## NbN (niobium nitride) in Fm-3m, cubic
MACE-MPA-0 (machine-learned potential) results
bulk modulus K: 335 GPa
experimental value: bulk modulus = 319 GPa (on a polycrystal)

## LiNiC2O6 in R-3, rhombohedral
PET-OMat-S (machine-learned potential) results
elastic stiffness constant C44: 20.51 GPa
Poisson's ratio (Hill): 0.234
isotropic aggregate VP: 5.778 km s⁻¹
transverse acoustic velocity vT in polycrystalline form: 3.406 km s⁻¹
Debye temperature from elastic constants: 528.3 K